Computed values

Calculations on cementite-type PPd3 with r2SCAN yield a mean atomic volume of 14.7 Å³ per atom. In the lab, PPd3 (Pnma) shows a volume of 14.35 Å³/atom (diffraction).
With r2SCAN, we obtain for GaHf2Sb3 (space group P-4m2, No. 115) a mean atomic volume of 22.1 Å³ per atom.
Calculations on Ga2In3Sr3 (space group Cmcm, No. 63) with r2SCAN yield a mean atomic volume of 28.8 Å³ per atom.
With r2SCAN, we obtain for rock-salt CNb a mean atomic volume of 11.3 Å³ per atom. In experiments on CNb (Fm-3m), the volume is 11.16 Å³/atom (diffraction).
With r2SCAN, we obtain for CuGa3Sr2 (space group P6/mmm, No. 191) a mean atomic volume of 25.0 Å³ per atom.
Calculations on Ga2GeO5 (space group P-1, No. 2) with HSE06 yield a mean atomic volume of 10.6 Å³ per atom.
Calculations on Ca2Cu12Zn5 (space group R-3m, No. 166) with r2SCAN yield a mean atomic volume of 14.1 Å³ per atom.
With r2SCAN, we obtain for AlN a mean atomic volume of 10.4 Å³ per atom. In the lab, it shows a volume of 10.43 Å³/atom (diffraction).